Task: estimate the r2SCANh result for LaPaSe4 (R-3m).
Answer: high-frequency dielectric constant 9.17, frequency of the lowest Γ-point optical mode 61 cm^-1 and ω_max(Γ) with LO–TO splitting 226 cm^-1

Task: estimate the r2SCAN result for Cu2GeMgSe4 (Pmn21).
Answer: high-frequency dielectric constant 8.76, frequency of the lowest Γ-point optical mode 43 cm^-1, ω_max(Γ) with LO–TO splitting 308 cm^-1 and 1/ε∞ − 1/ε_0 0.0206

Experiment gives ZnGa2O4 (Fd-3m) an electronic permittivity of 3.78 (single crystal, infrared ellipsometry).
Task: estimate the r2SCAN0 result for spinel zinc gallate (Fd-3m).
Answer: high-frequency dielectric constant 3.47, frequency of the lowest Γ-point optical mode 140 cm^-1 and ω_max(Γ) with LO–TO splitting 746 cm^-1

Q: What does r2SCAN give for KTaO(P2O7) (P21/c)?
A: The high-frequency dielectric constant is 2.63, the frequency of the lowest Γ-point optical mode is 31 cm^-1 and the ω_max(Γ) with LO–TO splitting is 1324 cm^-1.

Task: estimate the PBE0 result for CaLu2O4 (Cmcm).
Answer: high-frequency dielectric constant 3.69, frequency of the lowest Γ-point optical mode 33 cm^-1 and ω_max(Γ) with LO–TO splitting 627 cm^-1

Q: What does r2SCANh give for NaGaGe2O6 (C2/c)?
A: The high-frequency dielectric constant is 3.16, the frequency of the lowest Γ-point optical mode is 94 cm^-1 and the ω_max(Γ) with LO–TO splitting is 974 cm^-1.

Task: estimate the HSE06 result for powellite (calcium molybdate).
Answer: high-frequency dielectric constant 3.51, frequency of the lowest Γ-point optical mode 115 cm^-1 and ω_max(Γ) with LO–TO splitting 943 cm^-1

Q: What does r2SCAN give for Ca2Ge3O8 (C2/m)?
A: The high-frequency dielectric constant is 3.41, the frequency of the lowest Γ-point optical mode is 131 cm^-1 and the ω_max(Γ) with LO–TO splitting is 744 cm^-1.

Task: estimate the r2SCAN result for Ca2Ni3O8 (C2/m).
Answer: high-frequency dielectric constant 7.14, frequency of the lowest Γ-point optical mode 200 cm^-1 and ω_max(Γ) with LO–TO splitting 716 cm^-1

Task: estimate the r2SCAN0 result for Ba2O5S (C2/m).
Answer: high-frequency dielectric constant 2.71, frequency of the lowest Γ-point optical mode 47 cm^-1 and ω_max(Γ) with LO–TO splitting 1250 cm^-1

Q: What does HSE06, on the structure from r2SCAN give for Gd3O7Sb (Cmcm)?
A: The high-frequency dielectric constant is 3.89.

Q: What does r2SCANh give for spinel zinc indate (Fd-3m)?
A: The high-frequency dielectric constant is 3.96, the frequency of the lowest Γ-point optical mode is 82 cm^-1 and the ω_max(Γ) with LO–TO splitting is 612 cm^-1.

Task: estimate the PBE0 result for Ba6HfO8 (Fm-3m).
Answer: high-frequency dielectric constant 3.41, frequency of the lowest Γ-point optical mode 26 cm^-1 and ω_max(Γ) with LO–TO splitting 561 cm^-1

Q: What does r2SCANh give for O12RaSr3Ti4 (I4mm)?
A: The high-frequency dielectric constant is 5.08, the frequency of the lowest Γ-point optical mode is -79 cm^-1 and the ω_max(Γ) with LO–TO splitting is 800 cm^-1.

Task: estimate the r2SCANh result for Ba8Ti3Nb4O24 (P3m1).
Answer: high-frequency dielectric constant 4.60, frequency of the lowest Γ-point optical mode -119 cm^-1 and ω_max(Γ) with LO–TO splitting 877 cm^-1

Q: What does r2SCANh give for AsMgPSi (I212121)?
A: The high-frequency dielectric constant is 7.81, the frequency of the lowest Γ-point optical mode is 105 cm^-1 and the ω_max(Γ) with LO–TO splitting is 502 cm^-1.

Q: What does HSE06, on the structure from r2SCAN+U give for gamma-nickel orthosilicate?
A: The high-frequency dielectric constant is 3.80.

Task: estimate the r2SCANh result for B3O8Rb2Sb (P21/c).
Answer: high-frequency dielectric constant 2.66, frequency of the lowest Γ-point optical mode 35 cm^-1 and ω_max(Γ) with LO–TO splitting 1409 cm^-1

Q: What does r2SCAN give for alumotantite (aluminum tantalate)?
A: The high-frequency dielectric constant is 4.49, the frequency of the lowest Γ-point optical mode is 90 cm^-1 and the ω_max(Γ) with LO–TO splitting is 870 cm^-1.

Task: estimate the HSE06 result for BaCaO6Ti2 (Amm2).
Answer: high-frequency dielectric constant 4.35, frequency of the lowest Γ-point optical mode 94 cm^-1 and ω_max(Γ) with LO–TO splitting 855 cm^-1

Q: What does r2SCANh give for wolframite indium tantalate?
A: The high-frequency dielectric constant is 4.29, the frequency of the lowest Γ-point optical mode is 110 cm^-1 and the ω_max(Γ) with LO–TO splitting is 835 cm^-1.

Q: What does r2SCAN0 give for K3Sc(BO3)2 (Pnnm)?
A: The high-frequency dielectric constant is 2.67, the frequency of the lowest Γ-point optical mode is 54 cm^-1 and the ω_max(Γ) with LO–TO splitting is 1378 cm^-1.

Q: What does r2SCAN give for Ge7N10Ra (Pc)?
A: The high-frequency dielectric constant is 4.75, the frequency of the lowest Γ-point optical mode is 35 cm^-1, the ω_max(Γ) with LO–TO splitting is 996 cm^-1 and the mean polar phonon frequency is 60 cm^-1.

Task: estimate the r2SCANh result for Ba2O6TeZn (C2/m).
Answer: high-frequency dielectric constant 3.77, frequency of the lowest Γ-point optical mode 46 cm^-1 and ω_max(Γ) with LO–TO splitting 768 cm^-1

Q: What does HSE06 give for MgO4Te (P21/c)?
A: The high-frequency dielectric constant is 3.48, the frequency of the lowest Γ-point optical mode is 127 cm^-1 and the ω_max(Γ) with LO–TO splitting is 853 cm^-1.

Task: estimate the r2SCAN result for BeO4Y2 (Pnma).
Answer: high-frequency dielectric constant 3.52, frequency of the lowest Γ-point optical mode 74 cm^-1 and ω_max(Γ) with LO–TO splitting 1093 cm^-1

Q: What does HSE06, on the structure from r2SCAN+U give for double perovskite Ba2MoNiO6?
A: The high-frequency dielectric constant is 4.87.

Q: What does r2SCAN0 give for FeSi-type ruthenium monosilicide?
A: The high-frequency dielectric constant is 17.35, the frequency of the lowest Γ-point optical mode is 182 cm^-1 and the ω_max(Γ) with LO–TO splitting is 521 cm^-1.

Q: What does r2SCAN give for InS3Sm (Pmc21)?
A: The high-frequency dielectric constant is 7.17.

Q: What does HSE06 give for KNaO3Ti (C2/c)?
A: The high-frequency dielectric constant is 2.95, the frequency of the lowest Γ-point optical mode is 70 cm^-1 and the ω_max(Γ) with LO–TO splitting is 882 cm^-1.

Task: estimate the r2SCAN+U result for wolframite-type magnesium tungstate.
Answer: high-frequency dielectric constant 4.06, wavenumber of the softest optical phonon 101 cm^-1, ω_max(Γ) with LO–TO splitting 924 cm^-1, maximum principal refractive index n_max 2.13 and maximum principal value of the tungsten Born effective charge tensor 7.31 e

Task: estimate the HSE06, on the structure from r2SCAN+U result for CrNa2O4Rb (I-42m).
Answer: high-frequency dielectric constant 2.76